| Formula | Symmetry | Case | experiment | Theory | Remark | Result |
|---|---|---|---|---|---|---|
| USeTe | Pnma | (110) surface, 3.7 Å film | - | LDA | - | density of electronic states g(E) within roughly 0.2 eV on either side of the Fermi level 3.274 states/eV per atom; spin polarization around the Fermi energy 100 %; largest atomic spin magnetic moment 2.116 μB |
| orthorhombic scandium rhodium germanide (Sc6Rh5Ge) | Immm | (001)-oriented surface, slab thickness = 6.8 Å | - | HSE06 | doubtful: it includes the strain energy of another functional's geometry | specific surface energy 1.6 J m⁻² |
| monoclinic Hf2SSe3 | P2/m | two-dimensional structure, 2-layer stack | - | rVV10 | - | electron affinity 5.2 eV |
| Pd8Au2Te | C2/m | (100) surface, 6.9 Å film | - | r2SCAN | - | specific surface energy 1.6 J m⁻² |
| B2 IrAl | Pm-3m | Ga substituting for Ir, 1 in 16 | - | AM05 | doubtful: it includes the strain energy of another functional's geometry | ΔE_sub 2.5 eV |
| rhombohedral scandium titanium vanadium oxide (ScTi2VO6) | R3 | neutral antisite Ti on the Sc sublattice, 40-site supercell | - | r2SCAN | doubtful | density of electronic states g(E) within roughly 0.4 eV on either side of the Fermi level 0.312 states/eV per atom; spin polarization around the Fermi energy -59.52 %; net magnetic moment of the simulation cell (spin only) 7 μB; largest atomic spin magnetic moment 2.104 μB |
| ZrPtSSe3 | Cm | - | - | r2SCAN+rVV10 | - | mh* (harmonic average over directions) 0.479 m0 |
| tetragonal palladium aluminum silicide (PdAl4Si) | I41/amd | (110)-oriented surface, slab thickness = 6.3 Å | - | r2SCAN | - | density of electronic states g(E) within roughly 0.2 eV on either side of the Fermi level 0.328 states/eV per atom |
| rhombohedral LiYPo2 | R-3m | - | - | PBEsol | - | lowest zone-center optical phonon frequency (negative if imaginary) 68.99 1/cm |
| rhombohedral cadmium cyanamide (CdCN2) | R-3m | - | - | LDA | - | calculated VBM–CBM gap 2.2 eV |
| trigonal TiSi3O8 | P3m1 | - | - | r2SCAN | - | volume per atom 19 Å³ per atom |
| lithium chromium bromide (LiCrBr4) | - | neutral antisite Cr on the Li sublattice in a sheet, 36-atom supercell, referenced to the pure elements | - | r2SCAN | - | defect formation enthalpy ΔHf 1.5 eV |
| YNi3Zn2 | Cmmm | neutral Ni vacancy (12-fold site), 36-atom cell | - | PBEsol | - | density of electronic states g(E) within roughly 0.4 eV on either side of the Fermi level 0.633 states/eV per atom |
| weberite-type calcium pyroantimonate | - | - | - | SOGGA11 | - | enthalpy of formation -1.8 eV/atom |
| Zr2Co2Sn intermetallic | - | slab model of the (100) surface, slab thickness of about 11 Å, indexed in the ordered cell, Co atoms nearest the surface replaced with Ir | - | PBEsol | - | average distance from each atom to its closest neighbor 2.610 Å; vertical height h between the lowest and highest atoms 9.196 Å; substituent–host nearest-neighbor distance in the film 2.622 Å |
| tetragonal scandium hafnium titanium antimonide (ScHfTi2Sb2) | I4mm | - | - | PBEsol | without LO-TO splitting | ω_max(Γ) 298 1/cm |
| rhombohedral NiAgCu2 intermetallic | R-3m | - | - | HSE06 | - | calculated VBM–CBM gap 0.0 eV |
| tetragonal Ru4Rh5 intermetallic | I4/mmm | Pd at the Rh position (next to 8 Rh and 4 Ru), site fraction 1/15 | - | r2SCAN+rVV10 | - | density of electronic states g(E) within roughly 0.4 eV on either side of the Fermi level 0.941 states/eV per atom |
| tetragonal MnFe2Ni intermetallic | P4mm | (110)-oriented surface, slab thickness = 3.4 Å | - | r2SCAN | doubtful: it includes the strain energy of another functional's geometry | specific surface energy 1.6 J m⁻² |
| orthorhombic cesium vanadium selenide (CsVSe3) | C2221 | (110)-oriented surface, slab thickness = 12.9 Å | - | HISS | - | calculated VBM–CBM gap 0.0 eV |
| rhombohedral yttrium scandium indium nitride (Y2Sc3In2N7) | R3m | As at the N position (site 3 of 7), site fraction 1/21 | - | r2SCAN+D3(BJ) | - | ΔE_sub 3.6 eV |
| triclinic AlSeO4F | P-1 | neutral interstitial F, 28-site supercell | - | r2SCAN | - | net magnetic moment of the simulation cell (spin only) 1 μB; largest atomic spin magnetic moment 0.589 μB |
| tetragonal NbRuRhAl intermetallic | P4mm | (110)-oriented surface, slab thickness = 4.2 Å | - | HSE06 | doubtful: it includes the strain energy of another functional's geometry | specific surface energy 2.2 J m⁻² |
| tetragonal TiNbPdZn intermetallic | P4mm | - | - | HSE06 | - | density of electronic states g(E) within roughly 0.2 eV on either side of the Fermi level 0.551 states/eV per atom; average vF 3.023 10⁵ m/s |
| rhombohedral GaAlBi2 intermetallic | R3m | (11-20)-oriented surface, slab thickness = 11.2 Å | - | PBEsol | - | E_vac − E_VBM 4.2 eV |
| monoclinic Pt7Ni5 intermetallic | P2/m | neutral Ni vacancy (next to 6 Ni and 6 Pt), 24-site supercell | - | PBEsol+DMFT | - | highest long-lived on-site d-electron moment in the paramagnetic (PM) phase 0.378 μB; largest instantaneous d-shell magnetic moment 1.076 μB |
| orthorhombic Zn3SSeTe | Imm2 | - | - | HSE06 | - | enthalpy of formation -0.8 eV/atom |
| monoclinic gallium(III) sulfide | Cc | Te at the Ga position (site 1 of 2), site fraction 1/24 | - | HSE06 | - | unit-cell parameter a 11.48 Å; unit-cell edge length b 6.541 Å; length of lattice vector c 7.103 Å; mean dopant-site bond length (CN = 4) 2.679 Å; per-atom volume change ΔV/V0 1.797 % |
| rhombohedral Cd5ZnS3Se3 | R3 | neutral Se vacancy (site 1 of 3), 24-atom supercell, referenced to the pure elements | - | HSE06 | doubtful: it includes the strain energy of another functional's geometry | defect formation enthalpy ΔHf 2.9 eV |
| tetragonal LaRhAsO | P4/nmm | - | a = 4.123 Å | r2SCAN | - | unit-cell parameter a 4.112 Å; length of lattice vector c 8.626 Å |
| Ti3ZnAl | Cmcm | (110) surface, 7.6 Å film | - | MS-PBEl | - | density of electronic states g(E) within roughly 0.2 eV on either side of the Fermi level 1.100 states/eV per atom |
| tetragonal Fe4Rh5Zn intermetallic | P4/mmm | (110)-oriented surface, slab thickness = 4.2 Å | - | PBEsol+DMFT | - | highest long-lived on-site d-electron moment in the paramagnetic (PM) phase 2.965 μB; largest instantaneous d-shell magnetic moment 3.095 μB |